Calculated properties

K2NiF4-type Ca2SiO4 (space group I4/mmm), +2% biaxial strain in the (100) plane, other dimensions held / HSE06 / computed band gap Eg: 6.11 eV
Ba₃In₂P₄ (space group C2/c) / r2SCAN+D4 / formation energy: -1.02 eV/atom
Mn2AlPd9 (space group P-3m1) / MACE-MPA-0 (machine-learned potential) / formation energy: -0.38 eV/atom
HfTaNbC₂ (space group Imm2) / MACE-MPA-0 (machine-learned potential) / isotropic shear modulus μ (Hill approximation): 122.8 GPa / VRH Young's modulus: 307.6 GPa / Poisson's ratio (Voigt–Reuss–Hill average): 0.252 / longitudinal sound velocity vl (polycrystalline): 5.677 km/s / transverse acoustic velocity vT in polycrystalline form: 3.267 km/s / Debye temperature from elastic constants: 450.9 K
TlAlPAs (space group R3m) / SG4 / lowest zone-center optical phonon frequency (negative if imaginary): 45.79 cm-1
Rb₂AgAuTe₂ (space group P6̄m2), constrained to the K₂AgAuTe₂ lattice / r2SCAN / computed band gap Eg: 0.00 eV
CaBa₄Se₃S₂ (space group Cm) / r2SCAN / lowest zone-center optical phonon frequency (negative if imaginary): -73.53 cm-1 / mean clamped-ion dielectric constant: 4.681 / mean long-wavelength refractive index: 2.164
GaAl₂N₃ (space group I4̄m2) / LDA / volume: 10.7 Å³/atom
CuPt-ordered InP₀.₅As₀.₅ / PBEsol / volume: 26.8 Å³/atom
LiIrTe₂ (space group P3̄m1), [112̄0]–[11̄00] shear strain: +6.75% / HSE06 / computed Eg^dir: 0.909 eV / ΔE vs. the undeformed cell: 17.34 meV atom⁻¹ / stress in shear: 3.780 GPa
IrPdGe (space group P-62m) / r2SCAN+SOC / electronic DOS in a window of about ±0.2 eV centered on the Fermi energy: 0.604 states/eV per atom
GeAs₂Te₄ (space group R3̄m) / HSE06 / computed band gap Eg: 0.47 eV
GaAl₄As₄Sb (space group Imm2) / HSE06 / computed band gap Eg: 1.79 eV
Y2Mn2Ga (space group Cmmm) / PBEsol / formation energy: -0.15 eV/atom
RuRh₂Ag (space group P3m1) / MACE-MPA-0 (machine-learned potential) / formation energy: 0.22 eV/atom
MgAl₂GeN₄ (space group I4̄2m) / PBEsol / volume: 11.1 Å³/atom
HgTl2PbCl4 (space group C2/m) / PET-OMAD-S (machine-learned potential) / incompressibility: 19 GPa
orthorhombic TiPd martensite, [001]–[100] shear strain: +3.38% / r2SCAN / electronic DOS in a window of about ±0.2 eV centered on the Fermi energy: 1.039 states/eV per atom / average electron speed at the Fermi level: 3.230 10⁵ m/s / ΔE vs. the undeformed cell: 1.693 meV atom⁻¹ / stress in shear: 1.164 GPa
Ni₃Si (space group P6₃/mmc) / r2SCAN-L / volume: 10.6 Å³/atom
YSc₂InN₄ (space group P4/mmm) / PBEsol / lowest zone-center optical phonon frequency (negative if imaginary): -49.87 cm-1
Ta2Zr (space group C2/m) / PBEsol / volume: 19.2 Å³/atom
tetragonal perovskite SrHfO₃, +3% biaxial strain parallel to (100) / PBEsol (remark: without LO-TO splitting) / highest optical phonon frequency at Γ: 774 cm-1
PbSiGe₆ (space group I4̄) / HSE06 / formation energy: 0.11 eV/atom
YAgSe₂ (space group C2/m), +1% biaxial strain parallel to (010) / LDA (remark: doubtful: the result may owe much to the strain of another method's geometry) / computed band gap Eg: 1.50 eV
IBr₃ (space group P1̄) / r2SCAN+D3(BJ) / volume: 35.0 Å³/atom
HgGa₂S₂Se₂ (space group C2) / r2SCAN / longest Ga bond length in the first coordination shell: 2.420 Å
La₂O₂BrI (space group P4mm) / DD-r2SCANH / computed band gap Eg: 5.64 eV
Cd₂MnTe₃ (space group P6₃mc) / HISS (remark: not the ground state) / effective mass of electrons: 0.12 m0
ScBiSbInO6 (space group R3) / MACE-MPA-0 (machine-learned potential) / formation energy: -2.03 eV/atom
Sc₂Fe₃Ir (space group R3̄m) / PBEsol / stiffness matrix element C13: 106.6 GPa / stiffness matrix element C33: 294.8 GPa / stiffness matrix element C44: 68.70 GPa / largest on-site spin moment: 1.796 μB / Poisson's ratio (Voigt–Reuss–Hill average): 0.300 / longitudinal sound velocity vl (polycrystalline): 5.281 km/s
Ba2SrZn3O6 (space group C2) / HSE06 / transverse acoustic velocity vT in polycrystalline form: 2.564 km/s / Debye temperature from elastic constants: 337.6 K
Heusler MnFe₂Si, uniaxial [001] strain of +0.75% / MS0 / volume: 10.4 Å³/atom; vs experiment: unstrained MnFe2Si (Fm-3m): volume 10.92 Å³/atom (diffraction)